Computed values

Mg4ZnCdS6 (C2) by GGA-PBEsol (remark: doubtful) → electron band mass 0.32 m_e
Pu4BiSb3 (Pm-3m, no. 221) by PET-OMat-S (machine-learned potential) → polycrystalline P-wave velocity 2.895 km/s, S-wave velocity of the polycrystalline material 1.655 km/s, Debye characteristic temperature from elastic data 173.8 K
Ta2GaC MAX phase (P63/mmc), at 16 GPa by r²SCAN → cell length a 3.036 angstrom, cell parameter along the c axis 13.33 angstrom, density ρ 13.85 g/cm3, mean NN distance 2.292 angstrom, distance from tantalum to the closest atom in its first coordination shell 2.146 angstrom, d_max from Ta to its first coordination shell 2.146 angstrom; vs observed: Ta2GaC (MAX phase, P63/mmc) at ambient pressure: a = 3.1, c = 13.57 Å; Ta2GaC (P63/mmc) at ambient pressure: density = 13.05 g/cm³ (theoretical density from lattice parameters)
AuAlTi2O6 (P4/mmm, no. 123) by r²SCAN → volume per atom 11.0 Å³/atom
C8H18N2Te4 (C2/m), at 0.5 GPa by rVV10 → electron band mass 1.42 m_e
strontium copper oxychloride (I4/mmm, no. 139), uniaxial strain ε = +3% along [110] by LDA → electronic DOS in a window of about ±0.2 eV centered on the Fermi energy 0.137 states/eV per atom, strain energy per atom 7.713 meV atom⁻¹, σ_uniaxial (tensile > 0) 4.964 GPa
Cr3NiN (P-4m2, no. 115) by GGA-PBEsol → ΔHf -0.24 eV per atom
CaBi2TiO6 (R3), at 8 GPa by HSE → computed Eg 4.06 eV
Nb3W (Immm) by r²SCAN → volume per atom 17.4 Å³/atom
C2HgN2 (I-42d) by r2SCAN+D3(BJ) → volume per atom 20.0 Å³/atom; vs observed: volume = 20.64 Å³/atom (diffraction)
Sb8Se9 (R-3m, no. 166) by rev-vdW-DF2 → ΔHf -0.24 eV per atom
Rb2Pb3Te5 (C2/m) by r²SCAN → density ρ 5.755 g/cm3, mean NN distance 3.141 angstrom, cell length a 17.18 angstrom, b 4.683 angstrom, cell parameter along the c axis 12.14 angstrom, β angle of the conventional unit cell 122.3 °
MnAu6Ag2 (C2/m, no. 12), (100) plane strained biaxially by -2.4% by r²SCAN → volume per atom 17.0 Å³/atom
La3Ni2Ge2 (Immm, no. 71) by GGA-PBEsol → ΔHf -0.65 eV per atom
silicon diselenide (Ibam, no. 72), uniaxial strain ε = +0.75% along [100] by HSE06+D3 → d_max from Si to its first coordination shell 2.275 angstrom
MgHf3N4 (Pm-3m) by PET-OMat-S (machine-learned potential) → polycrystalline P-wave velocity 6.433 km/s, S-wave velocity of the polycrystalline material 3.872 km/s, Debye characteristic temperature from elastic data 566.9 K
CoMoIrRh (Pmmm) by PET-OMat-S (machine-learned potential) → bulk modulus B0 255 GPa
XeF4 (I4/m) by DD-r2SCANH → computed minimum direct band gap 8.017 eV
V5Co (Cmmm, no. 65), (001) plane strained biaxially by +1.5% by GGA-PBEsol → computed Eg 0.00 eV
TiPt6Ge6 (P6/mmm, no. 191) by GGA-PBEsol → computed Eg 0.00 eV
Ru5Pt3 (C2/m) by GGA-PBEsol → volume per atom 13.9 Å³/atom
WMoRuCu (Pmm2), at 5 GPa by GGA-PBEsol → electronic DOS in a window of about ±0.2 eV centered on the Fermi energy 0.734 states/eV per atom, ⟨vF⟩ 4.007 10⁵ m/s
ZrNb2VN4 (P2/m, no. 10), (100)-layered antiferromagnetic order by HSE → computed Eg 0.00 eV
orthorhombic molybdenum monoboride, (100) plane strained biaxially by +1% by HSE → volume per atom 10.3 Å³/atom; vs observed: unstrained MoB (I41/amd): volume = 10.23 Å³/atom (diffraction)